At the DFT-HSE06 level, Na2AgTl3S6 in C2/m, monoclinic shows a calculated minimum vertical band gap of 1.050 eV. Experimentally, C4H2N2O4 (P21/c) at ambient pressure has a volume of 10.12 Å³/atom (293 K, diffraction). At the r²SCAN+D3(BJ)-ATM level, C4H2N2O4 in P2_1/c, monoclinic (under 4.5 GPa) shows a cell volume per atom of 8 Å³ per atom. At the PET-OMat-S (machine-learned potential) level, Ag2SbAlTe4 in C2 (remark: without LO-TO splitting) shows a highest Γ-point phonon frequency of 277 1/cm. At the PBEsol+SOC level, KSbF6 in R-3, rhombohedral (remark: doubtful) shows a m_h* (harmonic average over directions) of 7.673 m0.